DFT results

[PBE] Sn2Ir in Fm-3m, no. 225: V/N = 22.2 Å³/atom [experiment: volume 21.22 Å³/atom (diffraction)]
[r2SCAN+rVV10] Sn3Cs4I2Br10 in Cm, no. 8, no spin: V/N = 38.0 Å³/atom
[r2SCAN] Ca7Na in Fm-3m, no. 225: V/N = 42.7 Å³/atom
[HSE06] RbBF4 in I-4: V/N = 16.4 Å³/atom [experiment: RbBF4 (Pnma): volume 15.61 Å³/atom (diffraction)]
[r2SCAN+rVV10] BiSnI2 in R-3m: V/N = 39.8 Å³/atom
[r2SCAN+rVV10] lead(II) oxalate (PbC2O4) in P42/mnm, no. 136: V/N = 14.2 Å³/atom
[HSE06] Li2Ga2O7B2 in C2/c, no. 15: V/N = 12.1 Å³/atom
[HSEsol] beryllium selenide (BeSe) in R3m, no. 160: V/N = 16.8 Å³/atom
[r2SCAN+rVV10] MnK4O3I2 in C2/m, no. 12: V/N = 30.9 Å³/atom
[r2SCAN] CoZnSe2 in P-4m2, no. 115: V/N = 21.9 Å³/atom
[PBE] CuAgF3 in Pnma, no. 62: V/N = 13.6 Å³/atom
[r2SCAN] L10 FeNi in P4/mmm: V/N = 11.2 Å³/atom [experiment: volume 11.49 Å³/atom (diffraction)]
[r2SCAN] AlNi6Ta in P4/mmm, no. 123: V/N = 11.5 Å³/atom
[r2SCAN] NiZr2As in Pmmn, no. 59: V/N = 17.6 Å³/atom
[r2SCAN] NiAs-type iron monosulfide in P63/mmc, no. 194: V/N = 15.0 Å³/atom [experiment: volume 14.81 Å³/atom (diffraction)]
[r2SCAN] Ca4LaAg3 in I4/mcm: V/N = 29.9 Å³/atom